According to GGA-PBEsol, a neutral S interstitial in Hf2Zr2S5Se3 [P3m1] (36-atom cell, from the pure elements) (remark: doubtful: it includes the strain energy of another functional's geometry) has a defect formation enthalpy ΔH$_f$ of 0.86 eV.
At the r²SCAN+SOC level, Ti$_3$TaMo$_8$ [No. 71] (remark: doubtful: it includes the strain energy of another functional's geometry) shows a formation energy from the elements of -0.16 eV per atom.
According to GGA-PBEsol, ZrCuGa (110) [No. 216] (8.4 Å film) has a work function of 3.94 eV.
In experiments on ZnO (P63mc), the electron affinity is 4.38 eV ((11-20) face). According to GAM, the (11-20) surface of ZnO [R3m] (9.7 Å film) has an electron affinity χ of 4.39 eV.
According to DFT-LDA, Fe$_2$Co [No. 164] has a net spin moment of 2.21 μB per atom.
At the r²SCAN level, Sc$_6$ZnBi$_2$ [No. 189] shows a cell length a of 7.832 Å and a c of 3.974 Å.
At the HSE level, Li substituting for Ge (site 2 of 3) in SnGeSe2 [P3m1] (1 in 9) (remark: doubtful: it includes the strain energy of another functional's geometry) shows an energy of substitution of -1.82 eV.
At the HSE level, S substituting for O (3-fold site) in CaH2PbO2Br2 [Cm] (1 in 8) (remark: doubtful: it relaxed to a cell whose proportions differ from the given one's by over 8%) shows an energy of substitution of 2.83 eV.
At the r²SCAN+rVV10 level, a neutral Al vacancy (4-fold site) in NiZn$_2$Al$_6$ [No. 157] (27-atom cell) shows a DOS within ~0.4 eV of E$_F$ of 0.350 states/eV per atom.
According to BLYP, the (100) surface of Sb4Se3Te3 [Immm] (8.5 Å film) (remark: doubtful) has a work function of 4.32 eV.
At the r²SCAN+rVV10 level, Al$_2$GeSe (110) [No. 122] (6.1 Å film) shows a work function of 5.06 eV.
At the SevenNet-0 (machine-learned potential) level, Cs$_4$RbCuSb$_2$ [No. 166] shows a mean atomic volume of 46.6 Å³/atom.